{"formula": "In3GaN2As2", "sg": "P3m1", "xc": "MACE-MPA-0 (machine-learned potential)", "polycrystalline shear modulus in the Voigt-Reuss-Hill approximation [GPa]": 31.33, "polycrystalline Young's modulus (Hill) [GPa]": 82.52, "C11 [GPa]": 118.3, "C12 [GPa]": 54.24, "C13 [GPa]": 48.97, "C33 [GPa]": 134.8}
{"formula": "N6 Nb5 Ta1", "sg": "P-6m2", "xc": "SevenNet-0 (machine-learned potential)", "polycrystalline shear modulus in the Voigt-Reuss-Hill approximation [GPa]": 87.54, "polycrystalline Young's modulus (Hill) [GPa]": 240.0, "C11 [GPa]": 374.6, "C12 [GPa]": 267.2, "C13 [GPa]": 261.1, "C33 [GPa]": 476.8}
{"formula": "Mn3 S1 Se2", "sg": "C2/m", "xc": "MACE-MPA-0 (machine-learned potential)", "polycrystalline shear modulus in the Voigt-Reuss-Hill approximation [GPa]": 30.80, "polycrystalline Young's modulus (Hill) [GPa]": 78.28, "Poisson's ratio (Voigt–Reuss–Hill average)": 0.271, "polycrystalline longitudinal elastic wave velocity v_l [km/s]": 4.369, "shear sound speed (polycrystalline) [km/s]": 2.450, "θ_D from elastic constants [K]": 303.5}
{"formula": "ordered HgSe0.75Te0.25", "sg": "Cm", "xc": "Stillinger-Weber (force field)", "polycrystalline shear modulus in the Voigt-Reuss-Hill approximation [GPa]": 17.22, "polycrystalline Young's modulus (Hill) [GPa]": 46.22, "Poisson's ratio (Voigt–Reuss–Hill average)": 0.342, "polycrystalline longitudinal elastic wave velocity v_l [km/s]": 2.953, "shear sound speed (polycrystalline) [km/s]": 1.448, "θ_D from elastic constants [K]": 156.7}
{"formula": "W2SO9", "sg": "Cmmm", "xc": "SevenNet-0 (machine-learned potential)", "polycrystalline shear modulus in the Voigt-Reuss-Hill approximation [GPa]": 110.0, "polycrystalline Young's modulus (Hill) [GPa]": 272.8}
{"formula": "Ba2 Nb1 O6 Ti1", "sg": "Fm-3m", "xc": "SevenNet-l3i5 (machine-learned potential)", "polycrystalline shear modulus in the Voigt-Reuss-Hill approximation [GPa]": 80.71, "polycrystalline Young's modulus (Hill) [GPa]": 206.0, "C11 [GPa]": 259.9, "C12 [GPa]": 100.2, "C44 [GPa]": 81.26, "Poisson's ratio (Voigt–Reuss–Hill average)": 0.276}
{"formula": "N1 Ni3 V1", "sg": "Pm-3m", "xc": "SevenNet-l3i5 (machine-learned potential)", "polycrystalline shear modulus in the Voigt-Reuss-Hill approximation [GPa]": 42.75, "polycrystalline Young's modulus (Hill) [GPa]": 121.0, "C11 [GPa]": 304.5, "C12 [GPa]": 205.9, "C44 [GPa]": 38.88, "Poisson's ratio (Voigt–Reuss–Hill average)": 0.415}
{"formula": "Cr1 Sb2 W1", "sg": "P-6m2", "xc": "MACE-MPA-0 (machine-learned potential)", "remark": "not the ground state; doubtful: it relaxed to a cell whose proportions differ from the given one's by over 8%", "polycrystalline shear modulus in the Voigt-Reuss-Hill approximation [GPa]": 49.95, "polycrystalline Young's modulus (Hill) [GPa]": 122.8, "C11 [GPa]": 110.3, "C12 [GPa]": 31.14, "C13 [GPa]": 73.90, "C33 [GPa]": 146.9}
{"formula": "Hf1 O4 Si1", "sg": "Cmmm", "measured": "Hf1 O4 Si1 (I41/amd): Young's modulus = 297 GPa (powder, nanoindentation)", "xc": "GGA-PBEsol", "polycrystalline shear modulus in the Voigt-Reuss-Hill approximation [GPa]": 138.1, "polycrystalline Young's modulus (Hill) [GPa]": 351.7}
{"formula": "InScAl4N6", "sg": "Cm", "xc": "MACE-MPA-0 (machine-learned potential)", "polycrystalline shear modulus in the Voigt-Reuss-Hill approximation [GPa]": 75.87, "polycrystalline Young's modulus (Hill) [GPa]": 196.0}
{"formula": "Al6 Nb1 Ni2 Ti3", "sg": "P2/m", "xc": "PET-OMat-S (machine-learned potential)", "polycrystalline shear modulus in the Voigt-Reuss-Hill approximation [GPa]": 56.36, "polycrystalline Young's modulus (Hill) [GPa]": 147.2}
{"formula": "CsScMo2O8", "sg": "P-3m1", "xc": "GGA-PBE", "polycrystalline shear modulus in the Voigt-Reuss-Hill approximation [GPa]": 15.10, "polycrystalline Young's modulus (Hill) [GPa]": 37.21, "C11 [GPa]": 75.37, "C12 [GPa]": 32.43, "C13 [GPa]": 9.58}
{"formula": "TeMoO6", "sg": "P4/mmm", "xc": "PET-MAD-S 1.6 (machine-learned potential)", "polycrystalline shear modulus in the Voigt-Reuss-Hill approximation [GPa]": 127.6, "polycrystalline Young's modulus (Hill) [GPa]": 315.9, "C11 [GPa]": 569.0, "C12 [GPa]": 16.63, "C13 [GPa]": 19.38, "C33 [GPa]": 560.2}
{"formula": "Pb2SeTe", "sg": "R-3m", "xc": "SevenNet-0 (machine-learned potential)", "polycrystalline shear modulus in the Voigt-Reuss-Hill approximation [GPa]": 20.64, "polycrystalline Young's modulus (Hill) [GPa]": 53.13, "C11 [GPa]": 66.48, "C12 [GPa]": 23.62, "C13 [GPa]": 33.60, "C33 [GPa]": 59.56}
{"formula": "P2 Se1", "sg": "I41/amd", "xc": "PET-OMAD-S (machine-learned potential)", "polycrystalline shear modulus in the Voigt-Reuss-Hill approximation [GPa]": 60.36, "polycrystalline Young's modulus (Hill) [GPa]": 147.4, "C11 [GPa]": 142.5, "C12 [GPa]": 28.63, "C13 [GPa]": 62.80, "C33 [GPa]": 242.4}
{"formula": "O6 Pb1 Sr1 Zr2", "sg": "Pmm2", "xc": "MACE-MPA-0 (machine-learned potential)", "polycrystalline shear modulus in the Voigt-Reuss-Hill approximation [GPa]": 50.76, "polycrystalline Young's modulus (Hill) [GPa]": 134.4, "Poisson's ratio (Voigt–Reuss–Hill average)": 0.324, "polycrystalline longitudinal elastic wave velocity v_l [km/s]": 5.551, "shear sound speed (polycrystalline) [km/s]": 2.834, "θ_D from elastic constants [K]": 382.8}
{"formula": "Bi1 Cs1 O3", "sg": "Pm-3m", "case": "cell parameters taken from RbBiO3", "xc": "PET-OMat-S (machine-learned potential)", "polycrystalline shear modulus in the Voigt-Reuss-Hill approximation [GPa]": 69.58, "polycrystalline Young's modulus (Hill) [GPa]": 169.9, "C11 [GPa]": 219.6, "C12 [GPa]": 42.67, "C44 [GPa]": 59.22, "Poisson's ratio (Voigt–Reuss–Hill average)": 0.221}
{"formula": "wurtzite AlN", "measured": "shear modulus = 130 GPa (polycrystal, ultrasonic), Young's modulus = 350 GPa (typical value), C11 = 410 GPa, C12 = 149 GPa (wurtzite, 298 K), C13 = 101 GPa (wurtzite)", "xc": "GGA-PBE", "polycrystalline shear modulus in the Voigt-Reuss-Hill approximation [GPa]": 120.5, "polycrystalline Young's modulus (Hill) [GPa]": 299.3, "C11 [GPa]": 372.9, "C12 [GPa]": 127.3, "C13 [GPa]": 97.30}
{"formula": "Ba1 Fe1 H6 Sr1", "sg": "F-43m", "xc": "SevenNet-0 (machine-learned potential)", "polycrystalline shear modulus in the Voigt-Reuss-Hill approximation [GPa]": 14.59, "polycrystalline Young's modulus (Hill) [GPa]": 38.28, "C11 [GPa]": 59.76, "C12 [GPa]": 20.91, "C44 [GPa]": 12.04}
{"formula": "ordered InSb0.75P0.25", "sg": "P-43m", "xc": "GGA-PBEsol", "polycrystalline shear modulus in the Voigt-Reuss-Hill approximation [GPa]": 22.43, "polycrystalline Young's modulus (Hill) [GPa]": 58.15, "C11 [GPa]": 67.95, "C12 [GPa]": 37.33, "C44 [GPa]": 28.99, "Poisson's ratio (Voigt–Reuss–Hill average)": 0.296}
{"formula": "alpha-cristobalite-like CO2", "sg": "P41212", "measured": "CO2 (solid, Pa-3): Young's modulus = 13.12 GPa (80 K)", "xc": "CHGNet 0.3.0 (machine-learned potential)", "polycrystalline shear modulus in the Voigt-Reuss-Hill approximation [GPa]": 96.56, "polycrystalline Young's modulus (Hill) [GPa]": 219.0, "C11 [GPa]": 245.7, "C12 [GPa]": 63.17, "C13 [GPa]": 36.53, "C33 [GPa]": 160.3}
{"formula": "Ge3 Hf3 N8", "sg": "R-3m", "xc": "GGA-PBE", "polycrystalline shear modulus in the Voigt-Reuss-Hill approximation [GPa]": 111.5, "polycrystalline Young's modulus (Hill) [GPa]": 280.8, "C11 [GPa]": 357.0, "C12 [GPa]": 108.3, "C13 [GPa]": 108.2, "C33 [GPa]": 391.2}
{"formula": "ordered AlTe0.5Se0.25S0.25", "sg": "P3m1", "xc": "MACE-MPA-0+D3(BJ) (machine-learned potential)", "polycrystalline shear modulus in the Voigt-Reuss-Hill approximation [GPa]": 16.91, "polycrystalline Young's modulus (Hill) [GPa]": 42.90, "C11 [GPa]": 69.94, "C12 [GPa]": 25.49, "C13 [GPa]": 16.74, "C33 [GPa]": 36.82}
{"formula": "cubic SrTiO3", "measured": "shear modulus = 116.8 GPa, Young's modulus = 285 GPa, C11 = 318 GPa (single crystal), C12 = 102.5 GPa (cubic, single crystal), C44 = 124 GPa (single crystal)", "xc": "GGA-PBE", "polycrystalline shear modulus in the Voigt-Reuss-Hill approximation [GPa]": 108.7, "polycrystalline Young's modulus (Hill) [GPa]": 268.5, "C11 [GPa]": 312.5, "C12 [GPa]": 97.51, "C44 [GPa]": 109.5}